DFT results

Calculations on W3ReO12 (space group Im-3m) with GGA-PBE yield a mass per unit volume of 6.899 g/cm^3, a mean nearest-neighbour (NN) spacing of 1.903 angstrom, a cell length a of 7.649 angstrom and a ⟨d_NN⟩ (Re site, 6-fold coordination) of 1.892 angstrom. With GGA-PBE, we obtain for MgLu2O4 (space group I4/mmm) a mass per unit volume of 8.950 g/cm^3, a cell length a of 3.759 angstrom, a unit-cell parameter c of 11.51 angstrom and a ⟨d_NN⟩ (Lu site, 9-fold coordination) of 2.523 angstrom. With GGA-PBE, we obtain for cubic strontium ferrate(IV) (spins alternating (110) planes) a mass per unit volume of 5.510 g/cm^3 and a mean nearest-neighbour (NN) spacing of 2.091 angstrom. Measurements on SrFeO3 (perovskite, Pm-3m) find a density of 5.488 g/cm³ (from unit-cell volume). With DFT-LDA, we obtain for AlTaO4 (aluminum tantalate) (space group Pc) a mass per unit volume of 7.949 g/cm^3, a mean nearest-neighbour (NN) spacing of 1.852 angstrom, a cell length a of 4.718 angstrom, a lattice constant b of 4.731 angstrom, a unit-cell parameter c of 5.122 angstrom and a lattice parameter β (conventional cell) of 96.37 °. Experiment gives AlTaO4 (alumotantite, Pbcn) a density of 7.47 g/cm³. Calculations on AlBP2 (space group P-6m2) with PBE+D3(BJ) yield a mass per unit volume of 2.684 g/cm^3, a mean nearest-neighbour (NN) spacing of 2.096 angstrom, a cell length a of 3.271 angstrom, a unit-cell parameter c of 26.64 angstrom and a ⟨d_NN⟩ (P site, 3-fold coordination) of 2.118 angstrom. Calculations on NiPt (space group Pm-3m) with DFT-LDA yield a mass per unit volume of 16.86 g/cm^3, a mean nearest-neighbour (NN) spacing of 2.532 angstrom, a cell length a of 2.924 angstrom and a shortest Pt nearest-neighbor distance of 2.532 angstrom. Calculations on NiAs-type molybdenum mononitride (space group P6_3/mmc) with GGA-PBE yield a mass per unit volume of 8.997 g/cm^3, a mean nearest-neighbour (NN) spacing of 2.175 angstrom, a cell length a of 2.918 angstrom, a unit-cell parameter c of 5.503 angstrom and a ⟨d_NN⟩ (Mo site, 6-fold coordination) of 2.175 angstrom. As measured, MoN (hexagonal) has a density of 9.2 g/cm³ (298 K). With r2SCAN meta-GGA, we obtain for In (indium) (space group I-43d) (-1% biaxial strain in the (001) plane) a mass per unit volume of 7.250 g/cm^3, a mean nearest-neighbour (NN) spacing of 3.170 angstrom, a minimum distance from In to its nearest neighbors of 3.170 angstrom, a longest In bond length in the first coordination shell of 3.205 angstrom and an ε_zz (z normal to the (001) plane) of 1.147 %. Experiment gives unstrained In (distorted fcc, I4/mmm) a density of 7.3 g/cm³. With DFT-LDA, we obtain for In2GaN3 (space group P3m1) a mass per unit volume of 6.865 g/cm^3, a mean nearest-neighbour (NN) spacing of 2.029 angstrom, a cell length a of 3.381 angstrom, a unit-cell parameter c of 8.343 angstrom and a ⟨d_NN⟩ (N site, 4-fold coordination) of 2.077 angstrom. With GGA-PBE, we obtain for TiNbN2 (space group P-6m2) a mass per unit volume of 6.900 g/cm^3, a mean nearest-neighbour (NN) spacing of 2.165 angstrom, a cell length a of 2.961 angstrom, a unit-cell parameter c of 5.349 angstrom and a ⟨d_NN⟩ (Ti site, 6-fold coordination) of 2.160 angstrom. Calculations on PtSi (platinum silicide) (space group Pm-3m) with GGA-PBE yield a mass per unit volume of 12.70 g/cm^3, a mean nearest-neighbour (NN) spacing of 2.666 angstrom, a cell length a of 3.078 angstrom and a shortest Pt nearest-neighbor distance of 2.666 angstrom. In the lab, PtSi (Pnma) shows a density of 12.4 g/cm³ (300 K). Calculations on TlBiI4 (space group Cmmm) with GGA-PBEsol yield a mass per unit volume of 5.537 g/cm^3, a mean nearest-neighbour (NN) spacing of 3.107 angstrom, a cell length a of 10.95 angstrom, a lattice constant b of 11.16 angstrom, a unit-cell parameter c of 4.521 angstrom and a ⟨d_NN⟩ (Bi site, 6-fold coordination) of 3.082 angstrom. Calculations on HfSi2N4 (space group I-42d) with GGA-PBE yield a mass per unit volume of 6.470 g/cm^3, a mean nearest-neighbour (NN) spacing of 1.802 angstrom, a cell length a of 7.143 angstrom, a unit-cell parameter c of 5.849 angstrom and a ⟨d_NN⟩ (Hf site, 4-fold coordination) of 2.127 angstrom. With GGA-PBEsol, we obtain for Hf2Zr2NbO10 (space group R-3m) a mass per unit volume of 8.250 g/cm^3, a mean nearest-neighbour (NN) spacing of 2.171 angstrom, a cell length a of 3.556 angstrom, a unit-cell parameter c of 43.68 angstrom and a ⟨d_NN⟩ (Nb site, 8-fold coordination) of 2.157 angstrom. Calculations on CuGaSe2 (copper gallium diselenide) (space group P3m1) with GGA-PBE yield a mass per unit volume of 5.245 g/cm^3, a mean nearest-neighbour (NN) spacing of 2.420 angstrom, a cell length a of 4.027 angstrom, a unit-cell parameter c of 6.566 angstrom and a ⟨d_NN⟩ (Ga site, 4-fold coordination) of 2.521 angstrom. Experimentally, CuGaSe2 (chalcopyrite, I-42d) has a density of 5.45 g/cm³. Calculations on ordered Hf0.5Ti0.5O2 (space group P2_1/m) with GGA-PBE yield a mass per unit volume of 6.772 g/cm^3, a mean nearest-neighbour (NN) spacing of 1.912 angstrom, a cell length a of 6.078 angstrom, a lattice constant b of 3.637 angstrom, a unit-cell parameter c of 6.939 angstrom and a lattice parameter β (conventional cell) of 111.8 °. In experiments on Hf0.5Ti0.5O2 (Pbcn), the density is 7.21 g/cm³. With GGA-PBE, we obtain for ordered Mg2Ge0.5Si0.5O4 (space group I-4) a mass per unit volume of 3.196 g/cm^3, a mean nearest-neighbour (NN) spacing of 1.792 angstrom, a cell length a of 7.122 angstrom, a unit-cell parameter c of 6.678 angstrom and a ⟨d_NN⟩ (Mg site, 4-fold coordination) of 1.994 angstrom. With GGA-PBEsol, we obtain for SrSn2O3 (space group P2_1/m) a mass per unit volume of 6.047 g/cm^3, a mean nearest-neighbour (NN) spacing of 2.145 angstrom, a cell length a of 5.702 angstrom, a lattice constant b of 4.334 angstrom, a unit-cell parameter c of 8.550 angstrom and a lattice parameter β (conventional cell) of 104.2 °. With GGA-PBEsol, we obtain for Zr2AlC MAX phase (space group P6_3/mmc) a mass per unit volume of 5.411 g/cm^3, a mean nearest-neighbour (NN) spacing of 2.466 angstrom, a cell length a of 3.289 angstrom, a unit-cell parameter c of 14.51 angstrom and a ⟨d_NN⟩ (Zr site, 3-fold coordination) of 2.275 angstrom. As measured, it has a density of 5.3 g/cm³ (theoretical density from lattice parameters) and a = 3.323, c = 14.57 Å (powder XRD). Calculations on BaZrTe3 (space group P6_3/mmc) with GGA-PBE yield a mass per unit volume of 5.780 g/cm^3, a mean nearest-neighbour (NN) spacing of 3.109 angstrom, a cell length a of 7.809 angstrom, a unit-cell parameter c of 6.652 angstrom and a ⟨d_NN⟩ (Te site, 2-fold coordination) of 2.910 angstrom. Calculations on ordered K0.5Li0.5Ta0.5Nb0.5S3 (space group R3) with GGA-PBEsol yield a mass per unit volume of 4.104 g/cm^3, a mean nearest-neighbour (NN) spacing of 2.419 angstrom, a cell length a of 6.602 angstrom, a unit-cell parameter c of 16.47 angstrom and a mean radius of the first coordination shell around the sulfur site of 2.495 angstrom. Calculations on CuSn5O6 (space group P4mm) with PBE+D3(BJ) yield a mass per unit volume of 6.229 g/cm^3, a mean nearest-neighbour (NN) spacing of 2.169 angstrom, a cell length a of 3.840 angstrom, a unit-cell parameter c of 13.62 angstrom and a ⟨d_NN⟩ (Cu site, 4-fold coordination) of 1.953 angstrom. With GGA-PBE, we obtain for TaIr2NiSi4 (space group Pm) a mass per unit volume of 10.71 g/cm^3, a mean nearest-neighbour (NN) spacing of 2.365 angstrom, a cell length a of 4.781 angstrom, a lattice constant b of 3.762 angstrom, a unit-cell parameter c of 6.419 angstrom and a lattice parameter β (conventional cell) of 98.71 °. With GGA-PBEsol, we obtain for ordered In0.75Ga0.25Se (space group I-42m) a mass per unit volume of 5.931 g/cm^3, a mean nearest-neighbour (NN) spacing of 2.670 angstrom, a cell length a of 7.919 angstrom, a unit-cell parameter c of 6.519 angstrom and a ⟨d_NN⟩ (Se site, 2-fold coordination) of 2.528 angstrom.